Computed values

Formula	Space group	Case	Functional	Remark	Result	measured
AlZnEuP2	P2/m, #10	-	PBEsol	-	largest atomic spin magnetic moment 6.719 μ_B	-
InSbSeTe2	Cm, #8	keeping the BiSbSeTe2 lattice	rev-vdW-DF2	-	calculated energy band gap 0.3 eV	-
WC-type molybdenum monocarbide	-	-	PBEsol	without LO-TO splitting	highest-frequency Γ mode without LO–TO splitting 609 1/cm	-
wurtzite gallium(III) nitride	P6_3mc, #186	-	GW (G₀W₀@PBE)	-	calculated min. direct gap 2.928 eV	band gap 3.4 eV (bulk)
WTiS3Se	P3m1	-	PBE+D3(BJ)	-	cell volume per atom 18 A^3/atom	-
GaInLu2O6	P-6m2, #187	-	rSCAN	doubtful: it includes the strain energy of another functional's geometry	heat of formation -3.0 eV/atom	-
Hf2ZnSrO6	P4/mmm, #123	-	MACE-MPA-0 (machine-learned potential)	without LO-TO splitting	highest-frequency Γ mode without LO–TO splitting 794 1/cm	-
InGaAlN3	Cm	-	PBE+D3(BJ)	-	calculated min. direct gap 0.981 eV	-
In2GaAlS6	P-6m2	-	PBE0@PBE	-	calculated energy band gap 2.0 eV	-
Ga5CoTb	P4/mmm, #123	(100) in-plane biaxial strain of +2.4%	PET-OMat-S (machine-learned potential)	-	cell volume per atom 18 A^3/atom	-
rock salt sodium bromide	Fm-3m, #225	-	GW (G₀W₀@PBE)	-	calculated energy band gap 6.4 eV	band gap 7.1 eV
rutile ZnF2	P42/mnm	-	PBE	without LO-TO splitting	highest-frequency Γ mode without LO–TO splitting 483 1/cm	highest zone-centre phonon 522 cm⁻¹ (rutile, single crystal, B2g, Raman)